DFT results

PET-OMat-S (machine-learned potential) run on Ag3Ga in Pm-3m, -1.6% (111) biaxial strain finished: volume = 17.3 Å³ per atom
BLYP run on CaLaIrZn in Amm2 finished: density of states within about 0.2 eV of the Fermi level = 0.716 states/eV per atom, mean Fermi velocity = 3.498 10⁵ m/s
r²SCAN run on cinnabar-type cadmium telluride in P3121, +1% [1-100] uniaxial strain (remark: without LO-TO splitting) finished: highest zone-center phonon frequency = 160 cm⁻¹ [measured: unstrained CdTe (F-43m): highest zone-centre phonon 141 cm⁻¹ (Raman scattering)]
PBEsol+D3 run on KLi2Sb in Pmmn finished: formation energy = -0.60 eV per atom
HSE run on ordered GeS0.2Se0.6Te0.2 in R3m finished: formation energy = -0.13 eV per atom
HSE run on ordered Cd0.75Hg0.25S0.5Te0.5 in P3m1 finished: calculated smallest direct gap = 0.522 eV
rev-vdW-DF2 run on 1T-tin diselenide, under biaxial strain of +3% in the (0001) plane, other dimensions fixed (remark: doubtful: the gap is so narrow that the bands may be crossed or inverted) finished: calculated smallest direct gap = 0.192 eV [measured: unstrained SnSe2 (CdI2 type, P-3m1): smallest direct gap 1.97 eV (single crystal, 77 K, allowed direct transitions, optical absorption edge)]
HSE06+D3(BJ) run on NbSn3S8 in P-3m1 finished: lowest optical phonon at the zone centre (negative if imaginary) = -71.39 cm⁻¹
mBEEF run on RbKSe in Pnma finished: formation energy = -1.24 eV per atom
GGA-PBEsol run on YRuIr in Imma, -1.5% (001) biaxial strain (remark: without LO-TO splitting) finished: highest zone-center phonon frequency = 253 cm⁻¹
r²SCAN run on Si5C in P-6m2, under uniaxial strain of -3% in the [1-100] direction, other dimensions fixed finished: mean distance to the nearest neighbour = 2.107 Å, shortest distance from C to its first shell of neighbours = 1.917 Å, longest distance from C to its first shell of neighbours = 2.122 Å
PET-MAD-S 1.6 (machine-learned potential) run on ordered Zn0.25Hg0.75Se0.25Te0.75 in R3m finished: shear modulus (Hill average) = 16.11 GPa, Young's modulus (Hill average) = 42.91 GPa, elastic constant C11 = 70.79 GPa, elastic constant C12 = 32.85 GPa, elastic constant C13 = 26.08 GPa, elastic constant C33 = 71.84 GPa
mBJ run on AlB2N3 in Cmc21, +1% (001) biaxial strain finished: calculated smallest direct gap = 5.797 eV
PET-OMAD-S (machine-learned potential) run on InGa2B2P5 in R3m (remark: without LO-TO splitting) finished: highest zone-center phonon frequency = 717 cm⁻¹
optB88-vdW run on ordered SnS0.25Se0.25Te0.5 in R3m, +3.6% (11-20) biaxial strain finished: volume = 32.9 Å³ per atom
r²SCAN run on Rb2NaZnF6 in Fm-3m finished: volume = 14.9 Å³ per atom
HSE run on FeRuIr6 in Cmmm (remark: not the ground state; doubtful) finished: transverse speed of sound in a polycrystal = 3.308 km/s, elastic Debye temperature = 455.5 K
PET-OMat-S (machine-learned potential) run on Ti5Pt3 in P4/mmm (remark: without LO-TO splitting) finished: highest zone-center phonon frequency = 287 cm⁻¹
SevenNet-l3i5 (machine-learned potential) run on Sn7C in Pm finished: volume = 30.4 Å³ per atom
GGA-PBEsol run on rock-salt tin telluride finished: shear modulus (Hill average) = 32.08 GPa, Young's modulus (Hill average) = 78.89 GPa, elastic constant C11 = 142.1 GPa, elastic constant C12 = 1.88 GPa, elastic constant C44 = 17.84 GPa, Poisson's ratio (Hill average) = 0.230 [measured: shear modulus 20.8 GPa (isotropic average of measured elastic constants), Young's modulus 51.2 GPa (ultrasonic pulse echo), C11 112.5 GPa (298 K), C12 2.1 GPa (cubic, 293 K), C44 11.72 GPa (298 K), Poisson's ratio 0.267 (isotropic average of measured elastic constants)]
DFT-LDA run on Al4CN2O in I-42m, at 12 GPa finished: calculated smallest direct gap = 2.454 eV
GGA-PBEsol run on rubidium hydrosulfide in P21/m, under biaxial strain of +1.5% in the (010) plane, other dimensions fixed finished: static dielectric constant = 7.6
r²SCAN run on In4Bi in P-3m1 finished: lattice constant a = 3.466 Å, lattice constant c = 13.38 Å, density = 7.972 g/cm³, mean distance to the nearest neighbour = 3.312 Å, shortest distance from In to its first shell of neighbours = 3.283 Å, longest distance from In to its first shell of neighbours = 3.466 Å
HSE run on La2AgSn in Fm-3m finished: density of states within about 0.2 eV of the Fermi level = 0.739 states/eV per atom, mean Fermi velocity = 2.829 10⁵ m/s